Within PBE+D3(BJ), InAs (space group P4/nmm) is found to have a volume of 23.4 Å³ per atom. Measurements on InAs (F-43m) find a volume of 27.79 Å³/atom (diffraction).
rhombohedral MgSnO₃ (space group R32) (under uniaxial strain of +1.2% in the [11-20] direction) was studied in DFT (LDA), where its volume equals 11.1 Å³ per atom.
trigonal HfSi₅C₅Sn (space group P3m1) (under an applied pressure of 5 GPa) was studied in DFT-PBEsol, where its volume equals 12.5 Å³ per atom.
Within DFT-PBEsol, trigonal B₃AlN₄ (space group P3m1) is found to have a volume of 7.0 Å³ per atom.
Within SevenNet-l3i5 (machine-learned potential), tetragonal CsAlF₄ (space group I-4m2) is found to have a volume of 20.9 Å³ per atom. In the lab, CsAlF4 (P-62m) shows a volume of 16.12 Å³/atom (diffraction).
Within DFT-PBEsol, tetragonal Y₂TaNbO₈ (space group P-4m2) (biaxially strained by -1% in the (100) plane) is found to have a volume of 14.4 Å³ per atom.
Within DFT-PBE, CuAl2-type Zr₂Ni (under uniaxial strain of -3% in the [100] direction) is found to have a volume of 18.4 Å³ per atom. Experiment gives unstrained Zr2Ni (I4/mcm) a volume of 18.32 Å³/atom (diffraction).
Within PBE+U, BiMnPbO5 (space group C2/m) is found to have a volume of 15.6 Å³ per atom.
orthorhombic SiGeO₄ (space group Cmmm) (biaxially strained by -0.75% in the (001) plane) was studied in PET-MAD-S 1.6+D3(BJ) (machine-learned potential), where its volume equals 8.4 Å³ per atom.
orthorhombic ScNbH₂ (space group Pmmm) (under uniaxial strain of +2.4% in the [100] direction) was studied in DFT-PBE, where its volume equals 11.8 Å³ per atom.
YIn2AlO6 (space group R3) was studied in DFT-PBE, where its volume equals 12.5 Å³ per atom.
MgCd2Zn3O6 (space group P3m1) (+1% biaxial strain in the (0001) plane) was studied in MACE-MPA-0 (machine-learned potential), where its volume equals 14.0 Å³ per atom.